- Hf3VO8 (R-3m): HSE06 largest single-site spin moment (m_max) 1.185 Bohr magnetons
- MgV2O4 (Cmcm): HSE06 (remark: not the ground state) largest single-site spin moment (m_max) 1.637 Bohr magnetons; vs lab value: MgV2O4 (tetragonally distorted spinel, I-4m2): ordered moment = 0.47 μB (for V, neutron diffraction)
- LiLa2RuO6 (C2/m), -3.6% biaxial strain in the (001) plane: PBEsol largest single-site spin moment (m_max) 1.399 Bohr magnetons, total energy per atom referenced to zero strain 23.70 meV atom⁻¹, average in-plane stress (tensile positive) -9.273 GPa; vs lab value: unstrained LiLa2RuO6 (P21/c): ordered moment = 2.2 μB (powder, for Ru, neutron diffraction)
- TaNbV2O6 (R3), spins alternating (0001) planes: rMS-RPBEl largest single-site spin moment (m_max) 2.238 Bohr magnetons